Calculated properties

Task: estimate the optB88-vdW result for Pb<sub>5</sub>SnS<sub>5</sub>Te (space group No. 156).
Answer: lowest q = 0 optical phonon frequency ν<sub>opt</sub> (minus sign if imaginary) 16.98 cm^-1

Task: estimate the DFT (r2SCAN) result for Cs<sub>2</sub>K<sub>2</sub>ZnBiP (space group No. 160).
Answer: harmonic mean of the directional hole effective masses 1.494 m_e, ω<sub>max</sub>(Γ) of the simulation cell 390.5 cm^-1 and enthalpy of mixing ΔH<sub>mix</sub> from the R-3m end members Cs<sub>2</sub>K<sub>2</sub>ZnP<sub>2</sub> and Cs<sub>2</sub>K<sub>2</sub>ZnBi<sub>2</sub> 11.05 meV atom⁻¹

Q: What does hybrid DFT (HSE06) give for HfPd<sub>2</sub>Sn (space group No. 225) (on the lattice of LiPd2Sn)?
A: The lowest q = 0 optical phonon frequency ν<sub>opt</sub> (minus sign if imaginary) is 137.9 cm^-1.

Task: estimate the DFT (r2SCAN) result for Zr<sub>2</sub>PtAl<sub>3</sub> (space group No. 156).
Answer: E<sub>f</sub> -0.29 eV per atom

Task: estimate the DFT (r2SCAN) result for ZrPd2 (space group Fddd).
Answer: electrical resistivity at 300 K 23.3 uOhm cm

Q: What does DFT (r2SCAN) give for Mg<sub>2</sub>Zr<sub>2</sub>Zn (space group No. 139)?
A: The lowest q = 0 optical phonon frequency ν<sub>opt</sub> (minus sign if imaginary) is 89.37 cm^-1.

Q: What does WC give for NaLi2BiI6 (space group R3)?
A: The lowest q = 0 optical phonon frequency ν<sub>opt</sub> (minus sign if imaginary) is 39.17 cm^-1.

Q: What does DFT (r2SCAN) give for NaCl-type GaTe?
A: The cell volume per atom is 25.2 Å³ per atom.
In experiments on GaTe (C2/m), the volume is 29.94 Å³/atom (diffraction).

Q: What does PET-OMat-S (machine-learned potential) give for BeZn<sub>4</sub>Se<sub>3</sub>Te<sub>2</sub> (space group No. 44) (-1.5% uniaxial strain along [010], other dimensions held)?
A: The strain energy is 1.694 meV atom⁻¹ and the longitudinal stress in uniaxial tension (+) or compression (−) is -1.494 GPa.

Q: What does DFT-PBEsol give for ZrRu<sub>3</sub>Si<sub>2</sub> (space group No. 191)?
A: The lowest q = 0 optical phonon frequency ν<sub>opt</sub> (minus sign if imaginary) is 15.29 cm^-1.

Q: What does r²SCANh give for Na2HgS2 (space group I4/mmm)?
A: The computed band-gap energy is 2.56 eV.

Q: What does DFT (r2SCAN) give for Na<sub>2</sub>HfF<sub>6</sub> (space group No. 189)?
A: The cell volume per atom is 11.1 Å³ per atom.

Q: What does rVV10 give for LiSr<sub>2</sub>AgO<sub>4</sub> (space group No. 123) (-3% uniaxial strain along [001])?
A: The strain energy is 6.339 meV atom⁻¹ and the longitudinal stress in uniaxial tension (+) or compression (−) is -4.820 GPa.

Q: What does DFT (r2SCAN) give for NaKTe (space group P-62m)?
A: The conduction-band effective mass is 0.24 m_e.

Task: estimate the HSE06+D3 result for Ag2HfBr2Cl4 (space group C2/m).
Answer: density 4.641 g/cc, mean NN distance 2.562 Å, a 6.996 Å, b-axis length 11.57 Å, c lattice constant 6.156 Å and ∠(a, c) of the conventional cell 92.31 degrees

Q: What does hybrid DFT (HSE06) give for RuCuAl<sub>6</sub> (space group No. 225)?
A: The E<sub>f</sub> is -0.22 eV per atom.

Task: estimate the HSE03+SOC result for TiAgZnAl (space group No. 216).
Answer: lowest q = 0 optical phonon frequency ν<sub>opt</sub> (minus sign if imaginary) 126.4 cm^-1

Task: estimate the HISS result for Ba<sub>2</sub>IrPdO<sub>6</sub> (space group No. 225) (remark: not the ground state).
Answer: magnetic moment per atom 0.50 μB/atom

Q: What does DFT (r2SCAN) give for ordered Ge<sub>0.25</sub>Si<sub>0.75</sub> (space group No. 148) (+1% uniaxial strain along [0001], other dimensions held)?
A: The electronic density of states near the Fermi level (within about 0.2 eV) is 0.061 states/eV per atom, the strain energy is 0.956 meV atom⁻¹ and the longitudinal stress in uniaxial tension (+) or compression (−) is 1.740 GPa.

Task: estimate the WC result for wurtzite ZnTe (space group No. 186) (-1.2% biaxial strain in the (0001) plane).
Answer: computed direct band gap 1.137 eV
In experiments on ZnTe (P63mc), the band gap is 2.3 eV (nanostructure, micro-photoluminescence of single nanowires at room temperature).

Q: What does DFT-PBEsol give for MoCo<sub>3</sub> (space group No. 59)?
A: The computed band-gap energy is 0.00 eV.

Q: What does DFT (r2SCAN) give for V<sub>3</sub>Mo (space group No. 63)?
A: The dimensionless electron–phonon coupling λ<sub>el</sub>-ph is 0.869 and the electronic MFP λ<sub>e</sub> (T = 300 K) is 2.820 nm.

Task: estimate the DFT-PBEsol result for SrCaNCl (space group No. 186) (remark: doubtful).
Answer: harmonic mean of the directional hole effective masses 2.802 m_e

Q: What does DFT-PBEsol give for InAl4P3As2 (space group I-4m2)?
A: The elastic stiffness c13 is 59.30 GPa, the elastic stiffness c33 is 109.8 GPa, the elastic stiffness c44 is 50.19 GPa, the Poisson's ratio (Hill) is 0.282, the empirically estimated Vickers hardness is 5.926 GPa and the v<sub>L</sub> (polycrystal) is 6.109 km/s.